Calculated properties

| Crystal | Symmetry | Method | Result | experiment |
|---|---|---|---|---|
| L12 ScAl3 | Pm-3m | DFT-r2SCAN | bulk elastic modulus 94 GPa | bulk modulus 99 GPa (L1_2, 298 K) |
| orthorhombic Ba<sub>5</sub>(BO<sub>3</sub>)<sub>3</sub>F | Pnma | optB86b-vdW | E<sub>form</sub> -3.08 eV/atom | - |
| monoclinic copper germanium sulfide | Cc | DFT-r2SCAN | cell parameter a 6.431 Å; lattice parameter b 11.227 Å; lattice parameter c 6.453 Å; unit cell parameter beta 109.00 deg | a = 6.44, b = 11.32, c = 6.43 Å (on the paper's own axes) |
| monoclinic BaAl<sub>4</sub>Se<sub>7</sub> | Pc | revTPSS | calculated bandgap 2.66 eV | - |
| α′-NaV<sub>2</sub>O<sub>5</sub> | - | PBE0 | mean atomic volume 12.5 Å3/atom | volume 12.25 Å³/atom (295 K, diffraction) |
| perovskite YTiO3 | Pnma | DFT-PBE | cell parameter a 5.703 Å; lattice parameter b 7.681 Å; lattice parameter c 5.331 Å | a = 5.689, b = 7.609, c = 5.335 Å (293 K, diffraction, on the paper's own axes) |
| C49 zirconium disilicide | - | r2SCAN+rVV10 | C<sub>33</sub> 302 GPa; C<sub>44</sub> 112 GPa; C<sub>66</sub> 117 GPa | - |
| copper aluminate spinel | - | r2SCAN+U | local spin moment on Cu 0.75 μB | - |
| C1b MnNiSb | - | r2SCANh | T<sub>Debye</sub> 345 K | Debye temperature 312 K (bulk value, inelastic neutron scattering) |
| CsCuZrS3 | Cmcm | r2SCAN0 | calculated direct gap E<sub>g</sub>^dir 2.43 eV | band gap 1.42 eV (diffuse reflectance) |
| monoclinic OsO<sub>4</sub> (osmium tetroxide) | C2/c | r2SCAN+rVV10, corrected for spin-orbit coupling | E<sub>form</sub> -1.02 eV/atom | formation enthalpy -94.2 kcal/mol, or -0.817 eV/atom (yellow, 298 K) |
| monoclinic Na<sub>2</sub>Ti<sub>3</sub>O<sub>7</sub> (sodium trititanate) | P2<sub>1</sub>/m | HSE06+D3 | calculated bandgap 4.95 eV | optical gap 3.7 eV (pristine, undoped, UV-vis diffuse reflectance) |
| triclinic Rb<sub>2</sub>In<sub>2</sub>(Te<sub>4</sub>O<sub>10</sub>)(TeO<sub>3</sub>)<sub>2</sub> | P-1 | PBE+D3 | mean atomic volume 17.5 Å3/atom | volume 17.27 Å³/atom (298 K, diffraction) |
| YbAs | Fm-3m | rVV10 | cell parameter a 5.830 Å | a = 5.698 Å (NaCl type) |
| antifluorite sodium sulfide | Fm-3m | r2SCAN+D4 | C<sub>33</sub> 58.6 GPa; C<sub>44</sub> 19.7 GPa; C<sub>66</sub> 19.7 GPa | C44 21.3 GPa (antifluorite) |
| monoclinic TaNi<sub>3</sub> | P2<sub>1</sub>/m | revTPSS | cell parameter a 4.481 Å; lattice parameter b 5.054 Å; lattice parameter c 8.523 Å; unit cell parameter beta 100.87 deg | a = 4.532, b = 5.125, c = 8.632 Å (quoted cell, on the paper's own axes) |
| spinel Sn3N4 | Fd-3m | PBE+D3 | modulus of elasticity in shear (isotropic) 96.4 GPa; polycrystalline Young's modulus E 243 GPa; ν<sub>iso</sub> 0.262; C<sub>11</sub> 254 GPa; C<sub>12</sub> 128 GPa; C<sub>13</sub> 128 GPa | shear modulus 64 GPa (γ, spinel, nanoindentation) |
| PrB6 | Pm-3m | DFT-PBEsol | mean atomic volume 10.0 Å3/atom | volume 10.00 Å³/atom (diffraction) |
| LaCuOS | P4/nmm | vdW-DF-cx | mean atomic volume 16.3 Å3/atom | volume 17.00 Å³/atom (diffraction) |
| rock-salt SrSe | Fm-3m | rev-vdW-DF2 | bulk elastic modulus 44 GPa | bulk modulus 43 GPa (NaCl type, mean cation polyhedral modulus, equals crystal's by symmetry) |
| B3 beryllium selenide | - | AM05 | cell parameter a 5.145 Å | a = 5.139 Å (sphalerite, 298 K) |
| gamma-copper(I) iodide | F-43m | PET-OMat (a learned potential that was trained on PBE), at its own relaxed structure and not DFT's | E<sub>form</sub> -0.15 eV/atom | formation enthalpy -67.8 kJ/mol (298.15 K) |
| bcc sodium | - | BLYP | cell parameter a 4.206 Å | a = 4.291 Å (bcc, 293 K) |
| orthorhombic Mn<sub>3</sub>B<sub>4</sub> | Immm | vdW-DF2 | net magnetic moment μ 0.31 μB per atom | - |